Simulation summary

MACE-MPA-0 (machine-learned potential) gives CsKPdH2 in I4mm an incompressibility of 14 GPa. r²SCAN+D3(BJ)-ATM gives a neutral vacancy on the Ti sublattice (VTi) in MgLu₂TiO₆ in No. 14 (40-atom cell) a net magnetic moment of the simulation cell (spin only) of 4 μB and a largest local spin magnetic moment μ_spin of 0.659 μB. PET-MAD-S 1.6 (machine-learned potential) predicts that a (0 1 0)-oriented Cd₅HgO₆ surface in No. 12 (10.0 Å film) has a surface energy γ of 1.52 J/m^2. DFT-HSE06 predicts that Li4LaSb3O8 in I4mm has a heat of formation of -1.79 eV/atom. DFT-PBEsol gives a (101̄0)-oriented VMoP₂ surface in No. 164 (10.9 Å film) a surface energy γ of 1.93 J/m^2. DFT-r2SCAN predicts that a Mo dopant on a Nb site (Mo_Nb) in Nb₂VPd₉ in No. 123 (1 in 4) has a lattice constant a of 3.937 Å, a c lattice constant of 11.73 Å, a doped-site bond distance d_avg, averaged over the 12 nearest neighbours of 2.786 Å and a relative change in volume per atom of -0.350 %. HSEsol predicts that Ba₃Os₂RuRh₃P₆ in No. 22 has a near-Fermi-level density of states (DOS, window half-width ≈ 0.4 eV) of 0.293 states/eV per atom and a BaRuRhP₂–BaOsRhP₂ mixing energy (I4̄m2 endmembers as reference) of -1.889 meV per atom. PBEsol+DMFT predicts that a (0 1 0)-oriented Ti₂Cu₃Al surface in No. 65 (6.3 Å film) has a long-time d-shell moment in the paramagnet (maximum over sites) of 0.493 μB, a maximum instantaneous local moment of a d shell of 1.776 μB and a QP mass enhancement of 1.322. r²SCAN+rVV10 predicts that neutral O in an interstitial position (Oᵢ) in InGa₂P₃ in No. 3 (24-atom cell) has a computed widest gap in the density of states around EF of 1.546 eV and a computed HOMO-LUMO gap of 1.546 eV. optB86b-vdW gives Br substituting for Ge in half-Heusler TiPtGe in F-43m (1 in 8) (remark: doubtful: the moment doesn't fit the electron count, so bands are partly filled on this k-mesh) a net magnetic moment of the simulation cell (spin only) of 0.555 μB and a largest local spin magnetic moment μ_spin of 0.064 μB. DFT-HSE06 predicts that a Ga dopant on an In site (GaIn) (next to 3 As, 2 In and 1 Sb) in In₃AsSb₂ in No. 1 (1 in 18) has a near-Fermi-level density of states (DOS, window half-width ≈ 0.4 eV) of 0.291 states/eV per atom. DD-RSH-CAM predicts that a Br dopant on a Se site (BrSe) (site 3 of 8) in Hf₂ZrSnSe₈ in No. 156 (1 in 24) has a computed HOMO-LUMO gap of 0.000 eV. r²SCAN+rVV10 predicts that an Y dopant on a Pd site (YPd) in L12 FePd₃ in No. 221 (1 in 24) has a near-Fermi-level density of states (DOS, window half-width ≈ 0.4 eV) of 0.695 states/eV per atom, a degree of spin polarisation around EF of -47.47 % and a largest local spin magnetic moment μ_spin of 3.605 μB. DFT-r2SCAN gives a (1 1 0)-oriented TiHg surface in No. 123 (12.7 Å film) a mean NN distance of 2.920 Å, a film thickness t from the outermost nuclear positions of 10.82 Å and a shortest interatomic distance of 2.874 Å. r²SCAN+D3(BJ) predicts that N substituting for S (site 6 of 8) in Hf5S8Se2 in P3m1 (1 in 24) (remark: doubtful) has a computed widest gap in the density of states around EF of 0.384 eV. In the lab, undoped HfS1.6Se0.4 (alloy, P-3m1) shows a band gap of 1.73 eV (300 K, optical absorption edge). DFT-HSE06 predicts that Rh₂NiInB in No. 123 has a Voigt–Reuss–Hill shear modulus of 95.82 GPa, an E_Hill of 249.2 GPa, a single-crystal elastic constant C11 of 395.5 GPa, a single-crystal elastic constant C12 of 132.8 GPa, a single-crystal elastic constant C13 of 118.4 GPa and a single-crystal elastic constant C33 of 347.8 GPa. SevenNet-l3i5 (machine-learned potential) gives AgCu₂ in No. 139 an average volume per atom of 14.0 Å³/atom. DFT-PBEsol gives the (11-20) surface of ScMoO2 in R-3m (4.5 Å film) (remark: doubtful: a missing or small moment may come from starting with too little spin, or none) a work function of 2.90 eV. DFT-PBEsol gives Ti2VPd in Ama2 an average volume per atom of 14.8 Å³/atom. DFT-HSE06 predicts that SrCu2Al3 in P6/mmm (remark: doubtful) has a near-Fermi-level density of states (DOS, window half-width ≈ 0.4 eV) of 0.237 states/eV per atom. DFT-PBEsol predicts that a (1 1 0)-oriented Ba₂CdAsBi surface in No. 36 (13.7 Å film) has a valence band maximum below the vacuum level of 2.67 eV. DFT-HSE06 predicts that the (100) surface of TiNb4Ge3 in I4/mcm (10.1 Å film) has a near-Fermi-level density of states (DOS, window half-width ≈ 0.2 eV) of 0.647 states/eV per atom. DFT-HSE06 gives rhombohedral perovskite LaGaO₃ a computed widest gap in the density of states around EF of 5.506 eV and a computed HOMO-LUMO gap of 5.506 eV. As measured, LaGaO3 (Pnma) has a band gap of 4.4 eV. DFT-HSE06 predicts that a neutral Sc vacancy (site 2 of 2) in Sc2SbS in R3m (28-atom cell) has a near-Fermi-level density of states (DOS, window half-width ≈ 0.4 eV) of 0.434 states/eV per atom. PET-OMAD-S (machine-learned potential) gives a (101̄0)-oriented Zr₃IrRh₂Zn₃ surface in No. 189 (18.8 Å film) a surface energy γ of 1.91 J/m^2. DFT-r2SCAN gives the neutral In self-interstitial (Inᵢ) in ordered In₀.₇₅Al₀.₂₅P₀.₂₅As₀.₇₅ in No. 6 (32-atom cell, from the pure elements) an energy of formation of 3.60 eV. HISS predicts that AgAuCu₄Ga₂Te₈ in No. 44 has a near-Fermi-level density of states (DOS, window half-width ≈ 0.4 eV) of 0.347 states/eV per atom and an AuCu₂GaTe₄–AgCu₂GaTe₄ mixing energy (Amm2 endmembers as reference) of -0.754 meV per atom. rVV10 predicts that neutral O in an interstitial position (Oᵢ) in Sn₃Se₄ in No. 166 (28-atom cell) has a near-Fermi-level density of states (DOS, window half-width ≈ 0.4 eV) of 0.444 states/eV per atom. DFT-r2SCAN predicts that a Nb dopant on a vanadium site (Nb_V) in V₂W₃N₅ in No. 187 (1 in 8) has a lattice constant a of 2.826 Å, a c lattice constant of 14.00 Å, a doped-site bond distance d_avg, averaged over the 6 nearest neighbours of 2.150 Å and a relative change in volume per atom of 1.378 %. DFT-PBEsol gives a (100) film of Ni5Ge (about 11 Å thick, with Co for the outermost Ni) a total magnetic moment per atom of 0.51 μ_B/atom. DFT-r2SCAN gives a (112̄0)-oriented Co₄Pd surface in No. 166 (7.6 Å film) a surface energy γ of 2.06 J/m^2. DFT-HSE06 predicts that Sb₂ScAlO₆ in No. 160 has an average volume per atom of 13.0 Å³/atom.